Calculated properties

compound & symmetry & case & theory & remark & result & experiment \\
\hline
HfZrNb2O8 & C2/m & - & MACE-MPA-0 (machine-learned potential) & - & K$_{0}$ 203 GPa & - \\
α-Si$_{3}$Ta$_{5}$ & I4/mcm & biaxially strained by +2.4% in the (001) plane, cell otherwise fixed & PET-OMAD-S (machine-learned potential) & - & strain energy E$_{s}$ 26.60 meV per atom; average of the two in-plane principal stresses (tension taken as positive) 10.78 GPa & - \\
CoFO$_{3}$W & P2$_{1}$/c & - & PBE+U & - & volume per atom 11.6 Å^3/atom & - \\
O$_{9}$Pb$_{3}$SnTi$_{2}$ & P4mm & - & DFT-PBE & doubtful: it includes the strain energy of another functional's geometry & formation energy -1.93 eV atom⁻¹ & - \\
ordered AlSe$_{0.75}$S$_{0.25}$ & P3m1 & uniaxial [11$\bar{2}$0] strain of -0.5% & PBE+D3(BJ) & - & lattice parameter a 3.683 angstrom; lattice parameter c 16.18 angstrom; volumetric mass density 3.303 g cm⁻³; mean distance to the closest neighbouring atom 2.415 angstrom; smallest first-neighbour distance of selenium 2.437 angstrom; distance from selenium to the furthest atom in its first coordination sphere 2.440 angstrom & - \\
GeHf$_{2}$O$_{8}$Zr & R3m & - & RPBE & doubtful: it includes the strain energy of another functional's geometry & formation energy -2.60 eV atom⁻¹ & - \\
Cu$_{5}$MgO$_{6}$ & Cm & - & DFT-PBE & - & average DOS within approximately ±0.4 eV of the Fermi level 0.984 states/eV per atom; near-E$_{F}$ spin polarization -15.81 %; maximum local spin moment 0.295 μB & - \\
Ta3NbO10 & Pm & +3.6% biaxial strain in the (001) plane & DFT-r2SCAN & - & computed smallest valence-to-conduction band gap at the same k-point 3.237 eV & - \\
Ba$_{2}$LaNbS$_{6}$ & C2/m & (001) in-plane biaxial strain of -0.8% & PET-OMAD-S (machine-learned potential) & - & volume per atom 26.1 Å^3/atom & - \\
cubic perovskite F$_{3}$MnTl & - & uniaxial [001] strain of +2.25% & DFT-PBE & - & hole conductivity effective mass (directional harmonic mean) 3.191 m_0; maximum local spin moment 4.410 μB; strain energy E$_{s}$ 1.417 meV per atom; tension-positive uniaxial stress 1.409 GPa & unstrained F3MnTl (Pm-3m): ordered moment = 4.9 μB (for Mn, neutron powder diffraction) \\
Al$_{3}$GaMgO$_{8}$Zn & R3m & biaxially strained by +1.6% in the (0001) plane, cell otherwise fixed & DFT-PBEsol & - & m$_{e}$* 0.32 m_0 & - \\
Mg2Zn2S3Se & Amm2 & -2% biaxial strain in the (100) plane & HSE06@PBE & - & computed E$_{gap}$ 3.24 eV & - \\
tetragonal rutile O$_{2}$Sn & - & shear strain of +1.5% between the [100] and [001] directions & MACE-MPA-0+D3(BJ) (machine-learned potential) & - & minimum optical phonon frequency ω$_{min}$ at the Γ point (imaginary modes negative) 99.09 cm-1 & - \\
ordered W$_{0.375}$Mo$_{0.625}$N & P3m1 & (0001) in-plane biaxial strain of +1% & DFT-PBE & - & volume per atom 10.3 Å^3/atom & - \\
CdMgSTe & R3m & - & DFT-PBE & - & lattice parameter a 4.349 angstrom; lattice parameter c 21.57 angstrom; volumetric mass density 4.180 g cm⁻³; mean distance to the closest neighbouring atom 2.627 angstrom; smallest first-neighbour distance of tellurium 2.786 angstrom; distance from tellurium to the furthest atom in its first coordination sphere 2.824 angstrom & - \\
Hf$_{2}$S$_{6}$Ti & - & two-dimensional (2D) nanosheet, +0.5% equibiaxial in-plane strain & DFT-PBEsol & - & electron affinity χ 5.59 eV & - \\